Q: What does B3LYP give for antifluorite Na₂O?
A: The a-axis length is 5.532 angstrom.
When it is measured, a = 5.56 Å (fcc, 298 K).

Q: What does MS2 give for zircon-type ScPO₄ (I4₁/amd)?
A: The a-axis length is 6.600 angstrom and the lattice parameter c is 5.778 angstrom.
In experiments on it, a = 6.589, c = 5.806 Å (diffraction).

Q: What does r2SCAN give for hexagonal Pd2Ge (P-62m)?
A: The a-axis length is 6.661 angstrom and the lattice parameter c is 3.529 angstrom.
As measured, it has a = 6.673, c = 3.386 Å (Fe2P type).

Task: estimate the PBE+D3 result for beryllonite (NaBePO₄).
Answer: a-axis length 8.138 angstrom, lattice parameter b 7.789 angstrom, lattice parameter c 16.376 angstrom and lattice angle β 119.74 deg

Task: estimate the vdW-DF-cx result for rocksalt CsF (Fm3̄m).
Answer: a-axis length 5.990 angstrom
Experimentally, it has a = 6.01 Å (rock-salt, 298 K).

Task: estimate the LDA result for Ba₃Zr₂S₇ (P4₂/mnm).
Answer: a-axis length 6.996 angstrom and lattice parameter c 24.790 angstrom
When it is measured, a = 7.071, c = 25.418 Å (n=2 Ruddlesden-Popper, tetragonal, single crystal, 100 K, single-crystal X-ray diffraction).

Task: estimate the HSE06+D3 result for natisite-type Li₂TiGeO₅.
Answer: a-axis length 6.564 angstrom and lattice parameter c 4.331 angstrom
Measurements on Li2TiGeO5 (P4/nmm) find a = 6.611, c = 4.437 Å (X-ray powder diffraction).